Simulation summary

HSE06 run on tetragonal FeIr2Rh (space group I-4m2, no. 119) finished: electronic DOS in a window of about ±0.2 eV centered on the Fermi energy = 0.441 states/eV per atom, spin polarization near E_F = 7.03 %, maximum spin magnetic moment on a single atom = 3.566 Bohr magnetons
vdW-DF3-opt2 run on Ni2CuSe6 (space group C2/m) finished: electronic DOS in a window of about ±0.2 eV centered on the Fermi energy = 0.540 states/eV per atom
PBEsol run on orthorhombic IrB2 (iridium diboride) (space group Pmmn, no. 59) finished: electronic DOS in a window of about ±0.2 eV centered on the Fermi energy = 0.271 states/eV per atom
r2SCAN run on cubic CuRuSc2 (space group Fm-3m, no. 225) finished: electronic DOS in a window of about ±0.2 eV centered on the Fermi energy = 0.530 states/eV per atom, Fermi-surface average of v_F = 5.716 10⁵ m/s, G_VRH = 49.27 GPa, isotropic Young's modulus in the Voigt–Reuss–Hill (VRH) scheme = 130.6 GPa, elastic modulus C11 = 177.6 GPa, elastic modulus C12 = 98.06 GPa
HSE06 run on Ru3CoAgAl4 (space group Fmm2), +3.6% biaxial strain in the (001) plane, other dimensions held (remark: doubtful: the average over energy may be far from the value at the Fermi level itself, and can even change the other way) finished: electronic DOS in a window of about ±0.2 eV centered on the Fermi energy = 0.293 states/eV per atom
SG4 run on Ca2IrNi3P4 (space group P-4m2) finished: electronic DOS in a window of about ±0.2 eV centered on the Fermi energy = 0.584 states/eV per atom
vdW-DF-cx run on monoclinic Nb2PdTe6 (space group C2/m, no. 12) finished: electronic DOS in a window of about ±0.2 eV centered on the Fermi energy = 0.298 states/eV per atom
PBEsol run on rhombohedral Si2TaTi (space group R-3m, no. 166), on the lattice of TaMoSi2 finished: electronic DOS in a window of about ±0.2 eV centered on the Fermi energy = 0.585 states/eV per atom, Fermi-surface average of v_F = 4.196 10⁵ m/s
r2SCAN run on Ga2AlP3 (space group F222) finished: electronic DOS in a window of about ±0.2 eV centered on the Fermi energy = 0.307 states/eV per atom
r2SCAN run on trigonal AgAuIn2 (space group P3m1, no. 156), at 3 GPa finished: electronic DOS in a window of about ±0.2 eV centered on the Fermi energy = 0.319 states/eV per atom
r2SCAN run on Rb2CuPo2 (space group Ibam), +1.5% biaxial strain in the (001) plane, other dimensions held finished: electronic DOS in a window of about ±0.2 eV centered on the Fermi energy = 0.924 states/eV per atom, energy difference ΔE with respect to the unstrained lattice = 1.918 meV atom⁻¹, average in-plane normal stress (+ tensile, − compressive) = 0.504 GPa
r2SCAN run on rock-salt VN (space group Fm-3m), at 12 GPa finished: electronic DOS in a window of about ±0.2 eV centered on the Fermi energy = 0.767 states/eV per atom, Fermi-surface average of v_F = 4.660 10⁵ m/s
LDA run on rhombohedral Cr4Mo (space group R-3m, no. 166) finished: electronic DOS in a window of about ±0.2 eV centered on the Fermi energy = 0.761 states/eV per atom
LDA run on orthorhombic Mg2PdSr (space group Cmcm, no. 63) (remark: doubtful: the k-mesh, or the interpolation on it, may be too coarse) finished: electronic DOS in a window of about ±0.2 eV centered on the Fermi energy = 0.612 states/eV per atom
r2SCAN run on L10 NiPt, +1.2% biaxial strain in the (100) plane finished: electronic DOS in a window of about ±0.2 eV centered on the Fermi energy = 1.016 states/eV per atom, Fermi-surface average of v_F = 4.060 10⁵ m/s, spin polarization near E_F = -63.34 %, maximum spin magnetic moment on a single atom = 0.959 Bohr magnetons, energy difference ΔE with respect to the unstrained lattice = 4.342 meV atom⁻¹, average in-plane normal stress (+ tensile, − compressive) = 4.432 GPa [lab value: unstrained Ni0.5Pt0.5 (alloy, Fm-3m): ordered moment = 0.28 μB (for Ni, magnetic diffuse neutron scattering)]
HSE06 run on monoclinic AgInSn2Te4 (space group P2/m, no. 10) finished: electronic DOS in a window of about ±0.2 eV centered on the Fermi energy = 0.330 states/eV per atom